chalcostibite CuSbS2: theory against experiment

Static dielectric constant. Measurements give 100 (295 K, at 10 GHz, along chain axis). Calculations give 24 with RPBE, 23 with r2SCAN and r2SCAN+rVV10, 28.9 with PBE+D3, 21.3 with r²SCAN, 29.7 with revPBE+D3, 29.6 with PBEsol, 26.6 with PBE, 29 with LDA, 18.5 with r2SCANh, 19.1 with BLYP, 22.6 with r2SCAN+D4, 23.1 with r2SCAN+D3 and 25 with revPBE.

Band gap. Measurements give 1.5 eV (direct, p-type) and 1.4 eV (optical gap, taken as an indirect edge, at an unstated temperature, by diffuse reflectance, on a powder). Calculations give 1.45 eV with DD-r2SCANH with spin-orbit coupling, on the r2SCAN+rVV10 structure, 0.72 eV with vdW-DF3-opt2, 0.91 eV with SCAN, 1.64 eV with HSE06, 1.14 eV with GW (G0W0 from r2SCAN), 0.80 eV with OFR2, 0.62 eV with LDA, 0.79 eV with revPBE, 2.30 eV with PBE0, 0.78 eV with PBE, 0.61 eV with PBEsol, 1.20 eV with AK13, 1.25 eV with GW (G0W0 from PBE) and 0.73 eV with optB86b-vdW.

Volume. Experiment gives 20.70 Å³/atom (diffraction) and 20.69 Å³/atom (diffraction). Calculations give 19.69 Å³/atom with HSE06+D3, 19.47 Å³/atom with LDA, 20.78 Å³/atom with rev-vdW-DF2, 20.05 Å³/atom with PET-OMat-S+D3(BJ) (machine-learned potential), 20.74 Å³/atom with optB86b-vdW, 21.32 Å³/atom with PBE, 20 Å³/atom with PBEsol, 20.41 Å³/atom with r2SCAN+D3(BJ), 21.36 Å³/atom with MACE-MPA-0 (machine-learned potential), 21.06 Å³/atom with PBE0, 21.04 Å³/atom with HSE06, 20.02 Å³/atom with PET-OMAD-S (machine-learned potential), 20.99 Å³/atom with r²SCAN and 21.03 Å³/atom with r2SCAN0.